Calculated properties

crystal & space group & system & measured & functional & remark & result \\
\hline
CsNiO2 & Cmce, No. 64 & - & - & r2SCAN+U & - & mean atomic volume 20 Å³ per atom \\
CaAs2P & P-1, No. 2 & no spin & - & DFT-r2SCAN & - & mean atomic volume 22 Å³ per atom \\
NaMgAlP2 & P3m1 & temperature: 300 & - & Boltzmann equation in PET-MAD, on a structure that the potential relaxed and DFT didn't & - & coherence (tunnelling) conductivity normalised to total κL at 300 K (BTE, MLIP force constants) 1.87 %; MLIP-BTE ratio of four-phonon to total scattering for heat-conducting modes at T = 300 K 12.8 %; phonon MFP at 50% of cumulative κL at 300 K from the Boltzmann transport equation with an MLIP 19.4 nm; lattice contribution to the a-axis thermal conductivity at 300 K (MLFF + BTE) 7.03 W m-1 K-1; phononic thermal conductivity κph parallel to the crystallographic b axis at 300 K from the BTE with a machine learning potential (MLP) 7.03 W m-1 K-1; lattice thermal conductivity along [001] at 300 K obtained by solving the BTE with MLIP force constants 1.68 W m-1 K-1 \\
Er2BiThO4 & P4/mmm, No. 123 & - & - & DFT-r2SCAN & - & smallest principal value of ħω_p 0.09 eV; plasma frequency anisotropy ωp,mid/ωp,max along the principal axes 1; α_sol (flat surface) 54 %; luminous transmittance in daylight (10 nm film) 94 %; plasmonic quality factor −ε1/ε2 at 633 nm 0.00; R at 633 nm 44 % \\
Ti2NbCN2 & P-3m1, No. 164 & - & - & DFT-r2SCAN & - & crystallographic density Dx 6.28 g/cm3; ΔE vs. competing phases 22 meV atom⁻¹; cohesive energy Ec 6.99 eV/atom; total DOS at the Fermi energy 0.31 per eV per atom \\
ZnFe2S3 & Cmc21 & - & - & DFT-r2SCAN & - & crystallographic density Dx 3.90 g/cm3; ΔE vs. competing phases 58 meV atom⁻¹; cohesive energy Ec 3.91 eV/atom \\
CaCo3Ti4O12 & Im-3, No. 204 & - & - & r2SCAN+U & - & theoretical band gap Eg 2.0 eV \\
IrPS & P213, No. 198 & temperature: 300 & - & DFT-HSE06 & - & lattice thermal cond. κ_latt ∥ c (T = 300 K, HSE06, Boltzmann eq.) 69.74 W m-1 K-1 \\
Ca4Tm9H4O8F15 & P63mc & - & - & DFT-HSE06 & 4f levels left out & theoretical band gap Eg 3.1 eV \\
CO2 & R-3m, No. 166 & - & CO2 (Pa-3): volume = 14.82 Å³/atom (150 K, diffraction) & r2SCAN+rVV10 & - & mean atomic volume 14 Å³ per atom \\
Ta2BN & Cmcm, No. 63 & - & - & DFT-r2SCAN & - & ΔEf -1.0 eV/atom \\
Bi2FeGaO6 & Pc, No. 7 & - & - & r2SCAN+U & - & theoretical minimum direct band gap 2.70 eV; theoretical band-gap energy (incl. SOC) 2.59 eV \\
Bi2O(SeO4)2 & C2/m, No. 12 & - & - & DFT-r2SCAN & - & incompressibility 33 GPa \\
corundum-type Mg4Ta2O9 & - & temperature: 300 & - & Boltzmann equation in the hybrid HSE06 & - & κl,avg (HSE06, T = 300 K) 7.3 W m-1 K-1; κL along the lowest-κ direction at 300 K (HSE06, BTE) 6.92 W m-1 K-1; lattice thermal conductivity anisotropy ratio κ_max/κ_min at 300 K (BTE, HSE06) 1.16; average fractional linewidth Γ/ω at T = 300 K from the HSE06 phonon BTE 1.68 %; relative weight of the Wigner coherence term in κ_lat at 300 K (BTE with the HSE06 hybrid functional) 7.55 % \\
Na2Zn17 & R-3m, No. 166 & - & - & DFT-PBEsol & - & crystallographic density Dx 6.53 g/cm3; total DOS at the Fermi energy 0.27 per eV per atom \\
Fr2Si4O9 & P-1 & (011) surface & - & DFT-r2SCAN & - & E_vac − E_VBM 4.4 eV \\
CaB2O4 & C2/c, No. 15 & - & - & DFT-r2SCAN & - & shear modulus 41 GPa; E 105 GPa \\
cristobalite-type BPO4 & I-4 & - & - & DFT-HSE06 & - & theoretical minimum direct band gap 9.76 eV \\
GaV3O9 & C2/c & - & - & DFT-r2SCAN & - & incompressibility 44 GPa \\
BaO3 & Aea2, No. 41 & - & - & DFT-r2SCAN & - & ΔEf -1.5 eV/atom \\
CuAuWTe4 & I222, No. 23 & temperature: 300 & - & Boltzmann equation in r2SCAN+rVV10 & - & BTE-calculated mean phonon thermal conductivity κph at 300 K using the r²SCAN functional 2.49 W m-1 K-1; minimum over directions of the lattice thermal conductivity κl at 300 K from r2SCAN Boltzmann transport 0.98 W m-1 K-1; max-to-min anisotropy ratio of the phonon thermal conductivity at 300 K from r²SCAN BTE calculations 3.43; average frequency-normalised phonon linewidth at 300 K (Boltzmann transport, r2SCAN) 1.50 %; relative coherence contribution to the lattice thermal conductivity at 300 K (BTE, r2SCAN) 1.46 % \\
ZnBe4S5 & I-4, No. 82 & - & - & a fit to the RPA's screening (on r2SCAN's bands) & - & reciprocal screening length 1.32 Å⁻¹ \\
monoclinic tridymite (SiO2) & Cc, No. 9 & - & SiO2 (P42/mnm): optical gap = 8.75 eV (single crystal, 290 K, optical absorption threshold) & DFT-HSE06 & - & theoretical minimum direct band gap 7.52 eV \\
Si2TeS3 & C2 & (11-2) surface & - & DFT-r2SCAN & - & surface energy σ 0.6 J/m2 \\